## PbZn2I6 [R3m]
MACE-MPA-0+D3(BJ) (machine-learned potential) results
volume: 33.7 Å³ per atom

## TaZrCN [Pmm2], at 4 gigapascals
r2SCAN meta-GGA results
density of states within about 0.2 eV of the Fermi level: 0.723 states/eV per atom
mean Fermi velocity: 3.156 10⁵ m/s

## RbYOSe [Pmm2]
DFT (PBEsol) results
remark: doubtful
static dielectric constant: 7.4

## IrPtCu9Al [Imm2], -1.5% biaxial strain in the (001) plane
PW91 results
density of states within about 0.4 eV of the Fermi level: 0.376 states/eV per atom

## HfVNb2N4 [P2/m]
DFT-LDA results
shortest distance from Hf to its first shell of neighbours: 2.158 Å
longest distance from Hf to its first shell of neighbours: 2.164 Å

## MgMn4S6 [R-3]
r2SCAN meta-GGA results
lattice constant a: 6.133 Å
lattice constant c: 17.82 Å
density: 3.745 g/cm³
mean distance to the nearest neighbour: 2.449 Å

## wurtzite zinc telluride [P63mc]
revPBE+D3(BJ) results
computed smallest direct gap: 1.450 eV
measured: ZnTe (P63mc): band gap 2.3 eV (nanostructure, micro-photoluminescence of single nanowires at room temperature)

## Ba2TiPbO6 [Amm2]
DFT (PBEsol) results
computed smallest direct gap: 1.248 eV

## Rb3K3Ag2O2 [P-4m2]
DFT (PBE) results
lattice constant a: 5.544 Å
lattice constant c: 11.06 Å
density: 3.037 g/cm³
mean distance to the nearest neighbour: 2.975 Å

## cesium trichlorogermanate (CsGeCl3) [Pm-3m], constrained to the CsGeBr3 lattice
TASK results
mean electron effective mass: 0.27 electron masses

## InBN2 [P3m1]
DFT (PBEsol) results
remark: without LO-TO splitting
highest zone-center phonon frequency: 1138 cm⁻¹

## Cu2InAlO4 [C2/m], +0.5% biaxial strain in the (001) plane
DFT (PBEsol) results
volume: 11.8 Å³ per atom